Calculated properties

CoGaAl [F-43m, cubic] | PBEsol | ΔH_f: -0.23 eV per atom
rock-salt lutetium monosulfide [Fm-3m, cubic] | PBE | ΔH_f: -1.80 eV per atom; vs expt.: formation enthalpy -416.6 kJ/mol (powder, 298 K, Knudsen effusion mass spectrometry with Gibbs-Duhem integration)
In2GaAlO6 [R3, rhombohedral] | PBEsol | ΔH_f: -2.07 eV per atom
Ti4VN5 [R-3m, rhombohedral] | PBEsol | ΔH_f: -1.80 eV per atom
Sb3Al3P5As [Pmm2, orthorhombic] | PBE | ΔH_f: -0.01 eV per atom
GdFe12B6 [R-3m, rhombohedral] | PBE+U | ΔH_f: -0.29 eV per atom
CdSn3O4 [P4mm, tetragonal] | PBE+D3(BJ) | ΔH_f: -1.17 eV per atom
NiAuSn8 [C222] | vdW-DF-cx | ΔH_f: -0.10 eV per atom
SrAl2ZrO6 [R32, rhombohedral] | rev-vdW-DF2 (remark: doubtful: it includes the strain energy of another functional's geometry) | ΔH_f: -3.27 eV per atom
Pb2SnTiO6 [P4/mmm] | LDA | ΔH_f: -2.19 eV per atom
GeSSe [P3m1, trigonal] | PBEsol (remark: doubtful: it includes the strain energy of another functional's geometry) | ΔH_f: -0.20 eV per atom
GdEuB12 [Fm-3m, cubic] | PBE+U | ΔH_f: -0.45 eV per atom